Formula & Symmetry & Case & Functional & Remark & Result & experiment \\
\hline
C5 Hf1 Si4 & I4̄, no. 82 & - & PBE & - & average volume per atom 11 A^3/atom & - \\
TaMoTe4 & P-6m2 & - & rev-vdW-DF2 & - & unit-cell edge length a 3.607 Å; c lattice constant 13.90 Å; theoretical density 8.351 g/cm³; average nearest-neighbor distance 2.768 Å & - \\
BST50 & I4mm, no. 107 & - & rev-vdW-DF2 & - & electron effective mass 0.60 mₑ & - \\
C1 Ge4 Si5 & Imm2, no. 44 & (001) in-plane biaxial strain of +0.5% & PBEsol & - & average volume per atom 19 A^3/atom & - \\
Ag1 Co1 In1 Pd1 & P3m1, no. 156 & - & PBE & - & theoretical density 9.687 g/cm³; unit-cell edge length a 2.976 Å; ⟨d_NN⟩ (Co site, 12-fold coordination) 2.841 Å & - \\
Fe1 In3 Mn2 O9 & Cmc2₁, no. 36 & - & r²SCAN & - & largest local magnetic moment (spin contribution) 3.970 μ_B & - \\
Ca1 Cd1 Cl4 & - & atomically thin sheet, uniaxial strain of +1.5% in the sheet plane, transverse to the shortest primitive vector & r²SCAN & - & CBM depth below vacuum 3.8 eV & - \\
ordered ZnS₀.₈Se₀.₂ & R3m, no. 160 & -2.25% axial strain in the [112̄0] direction & Stillinger-Weber (force field) & - & total energy per atom referenced to zero strain 2.507 meV atom⁻¹; stress along the uniaxial loading direction (positive for tension) -1.835 GPa & - \\
ordered AlP₀.₇₅As₀.₂₅ & Amm2, no. 38 & - & PBE & without LO-TO splitting & maximum zone-center phonon frequency (no LO-TO splitting) 417 cm^-1 & - \\
Y2ScGaN4 & R-3m & - & r²SCAN & - & electron effective mass 0.33 mₑ & - \\
Cd2 Mg1 & C2/m, no. 12 & (001) in-plane biaxial strain of +1% & MACE-MPA-0 (machine-learned potential) & - & total energy per atom referenced to zero strain 0.717 meV atom⁻¹; mean biaxial stress (tension positive) 0.522 GPa & - \\
Ag1 As1 Sr1 & P6₃/mmc, no. 194 & - & LDA & - & unit-cell edge length a 4.443 Å; c lattice constant 8.172 Å; theoretical density 6.427 g/cm³; average nearest-neighbor distance 2.803 Å & a = 4.529, c = 8.291 Å (diffraction) \\
zinc blende copper(I) chloride & - & - & MACE-MPA-0 (machine-learned potential) & - & Debye temperature from elastic constants 186.9 K & Debye temperature = 240 K (sphalerite, 300 K) \\
S1 Se3 Sn1 Ti1 & - & atomically thin sheet, +2% uniaxial strain along the shortest lattice vector & PBE & - & transverse in-plane strain ε_trans -0.524 % & - \\
ordered NbS₀.₇₅Se₁.₂₅ & P3m1, no. 156 & (0001) in-plane biaxial strain of +1.5% & GFN1-xTB (tight binding) & - & total energy per atom referenced to zero strain 3.217 meV atom⁻¹; mean biaxial stress (tension positive) 1.699 GPa & - \\
Mg1 S1 Se1 Zn1 & P3m1, no. 156 & (0001) in-plane biaxial strain of +1.2% & GLLB-SC & - & electron effective mass 0.18 mₑ & - \\
AgIn & Pm & -1.6% biaxial strain in the (001) plane & PBEsol & doubtful: the cells may differ in a second way, such as a distortion that only some of them made, so their differences needn't come from the stated change & D(E) averaged from about 0.2 eV below to about 0.2 eV above E_F 0.296 states/eV per atom; total energy per atom referenced to zero strain -0.204 meV atom⁻¹; mean biaxial stress (tension positive) -0.212 GPa & - \\
Co1 Fe3 Ni4 Pt4 & Pmm2, no. 25 & - & r²SCAN & - & D(E) averaged from about 0.4 eV below to about 0.4 eV above E_F 0.639 states/eV per atom; DOS spin polarization near E_F -50.59 %; largest local magnetic moment (spin contribution) 3.376 μ_B & - \\
In4PAs3 & Pmm2 & +3.6% biaxial strain in the (001) plane & LDA & doubtful & total energy per atom referenced to zero strain 15.01 meV atom⁻¹ & - \\
ordered Cd₀.₅Zn₀.₅Se & P3m1, no. 156 & - & PBE+D3 & doubtful: it includes the strain energy of another functional's geometry & E_f -0.6 eV/atom & - \\
ordered Sn₀.₂Ge₀.₁Si₀.₇ & Imm2, no. 44 & - & PBEsol & - & average volume per atom 23 A^3/atom & - \\
S4 Ti1 V1 & P3̄m1, no. 164 & - & PBE+D3(BJ) & - & D(E) averaged from about 0.2 eV below to about 0.2 eV above E_F 0.399 states/eV per atom; DOS spin polarization near E_F 6.70 %; largest local magnetic moment (spin contribution) 0.673 μ_B & - \\
baddeleyite-type titanium dioxide & P2₁/c, no. 14 & (010) in-plane biaxial strain of -1% & revPBE & - & electron effective mass 1.55 mₑ & unstrained TiO2 (anatase, I41/amd): electron mass = 1 m_e (single crystal) \\
I2 Mo1 P2 V1 & P6̄m2, no. 187 & - & PBEsol & - & calculated band gap E_g 0.0 eV & - \\
tungsten trioxide & Cmcm, no. 63 & (010) in-plane biaxial strain of +1.6% & PET-OMAD-S (machine-learned potential) & - & total energy per atom referenced to zero strain 7.112 meV atom⁻¹; mean biaxial stress (tension positive) 5.080 GPa & - \\
CsLuF4 & R-3m & - & PBEsol & - & E_f -3.7 eV/atom & - \\
Ba3SnHf2O9 & P4/mmm & - & PBEsol & - & single-crystal elastic constant C13 85.16 GPa; single-crystal elastic constant C33 324.0 GPa; single-crystal elastic constant C44 92.76 GPa & - \\
Bi1 Ge1 Sb1 Te4 & - & atomically thin sheet, isotropic in-plane strain of -1% & PET-OMAD-S (machine-learned potential) & without LO-TO splitting & maximum zone-center phonon frequency (no LO-TO splitting) 180 cm^-1 & - \\
rutile cobalt(II) fluoride & - & under biaxial strain of -3.6% in the (001) plane, other dimensions fixed & PBE & - & net spin moment 0.0 μ_B/atom & - \\
ordered Ge₀.₂₅Si₀.₇₅C & P3m1, no. 156 & +0.75% axial strain in the [0001] direction & GLLB-SC & - & directional harmonic mean hole mass ⟨1/m_h*⟩⁻¹ 0.635 mₑ & - \\
C7 Ge1 Sn8 & P3m1, no. 156 & under biaxial strain of +1.6% in the (0001) plane, other dimensions fixed & rev-vdW-DF2 & - & D(E) averaged from about 0.4 eV below to about 0.4 eV above E_F 0.127 states/eV per atom; mean biaxial stress (tension positive) 3.814 GPa & - \\
Se1 Sn2 Te4 Zn3 & Cm, no. 8 & - & PBE & doubtful: the gap is so narrow that the bands may be inverted & electron effective mass 0.33 mₑ & - \\